Simulation summary

LiAg₇O₄ (R-3m, rhombohedral) was studied in MACE-MPA-0 (machine-learned potential), where its bulk modulus K equals 59 GPa.

In4Al2P5As (Pmm2) was studied in PBEsol, where its bulk modulus K equals 71 GPa.

Hg₄TeSSe₂ (Pm, monoclinic) was studied in Stillinger-Weber (force field), where its bulk modulus K equals 52 GPa.

MgAl₂ZrO₆ (P4/mmm, tetragonal) was studied in SCAN, where its bulk modulus K equals 221 GPa.

Within PBE, ReCu (P4/mmm, tetragonal) is found to have a bulk modulus K of 242 GPa.

K4AgAuP2 (Cm) was studied in PET-MAD-S 1.6 (machine-learned potential), where its bulk modulus K equals 25 GPa.

Within PET-OMAD-S (machine-learned potential), YIn₂GaN₄ (I4/mmm, tetragonal) is found to have a bulk modulus K of 173 GPa.

InBNAs (R3m) (on the lattice of InBNP) was studied in PET-OMat-S (machine-learned potential), where its bulk modulus K equals 156 GPa.

Within PET-MAD-S 1.6 (machine-learned potential), Pb₃Sn (P-4m2, tetragonal) is found to have a bulk modulus K of 34 GPa.

Within EAM (force field), Fe₂CoPd₃Ni₂ (Pmmm, orthorhombic) is found to have a bulk modulus K of 161 GPa.

Within SevenNet-0 (machine-learned potential), HfSnSiGeO₈ (Imm2, orthorhombic) is found to have a bulk modulus K of 218 GPa.

Within MACE-MPA-0 (machine-learned potential), PbSnCl₄ (R-3m, rhombohedral) is found to have a bulk modulus K of 39 GPa.

In2ScN3 (Cmc21) was studied in PET-OMat-S+D3(BJ) (machine-learned potential), where its bulk modulus K equals 130 GPa.

BaGeO₃ (Amm2, orthorhombic) (using the BaSiO₃ cell parameters) was studied in MACE-MPA-0 (machine-learned potential), where its bulk modulus K equals 103 GPa.

Within PET-OMat-S (machine-learned potential), Ga₄PAs₂Sb (Pmm2, orthorhombic) is found to have a bulk modulus K of 57 GPa.

Within PET-OMat-S (machine-learned potential), CsKAu₂ (P4/mmm, tetragonal) is found to have a bulk modulus K of 12 GPa.

Within PBE, MoZn₃ (Pm-3m, cubic) is found to have a bulk modulus K of 138 GPa.

NaCl-type LaAs was studied in PBEsol, where its bulk modulus K equals 71 GPa. As measured, LaAs (Fm-3m) has a bulk modulus of 92 GPa.

GaAl2AsSb2 (Imm2) was studied in PET-OMat-S (machine-learned potential), where its bulk modulus K equals 51 GPa.

ZnGeO₃ ilmenite was studied in PET-MAD-S 1.6 (machine-learned potential), where its bulk modulus K equals 191 GPa.

MgCdTe₂ (R3m, rhombohedral) was studied in PBE, where its bulk modulus K equals 35 GPa.

CaCr2O4 (Imma) was studied in PBEsol, where its bulk modulus K equals 122 GPa. Experiment gives CaCr2O4 (Pnma) a bulk modulus of 183 GPa (295 K, synchrotron X-ray diffraction to 16.2 GPa).

Within PET-MAD-S 1.6 (machine-learned potential), PbCd5Se5Te (Cm) is found to have a bulk modulus K of 33 GPa.

HfAlCSi (R3m, rhombohedral) was studied in PET-OMat-S (machine-learned potential), where its bulk modulus K equals 142 GPa.

AgTiCo₆C₂ (P4/mmm, tetragonal) was studied in MACE-MPA-0 (machine-learned potential), where its bulk modulus K equals 200 GPa.

Within MEAM (force field), Ti (P6/mmm) is found to have a bulk modulus K of 109 GPa. As measured, it has a bulk modulus of 111 GPa (polycrystal, resonant ultrasound).

Within MACE-MPA-0 (machine-learned potential), Sc₄C₃N (Pm-3m, cubic) is found to have a bulk modulus K of 154 GPa.

InAlO₃ (Pm-3m, cubic) was studied in LDA, where its bulk modulus K equals 203 GPa.

Within PBE, Ca2TiZrO6 (P4/mmm) is found to have a bulk modulus K of 165 GPa.

Within MACE-MPA-0 (machine-learned potential), TaRu₃ (Pm-3m, cubic) is found to have a bulk modulus K of 259 GPa.

WMoS₃Te (P2₁/m, monoclinic) was studied in rVV10, where its bulk modulus K equals 51 GPa.

Within PET-MAD-S 1.6 (machine-learned potential), SeMoO₆ (P4/mmm, tetragonal) is found to have a bulk modulus K of 166 GPa.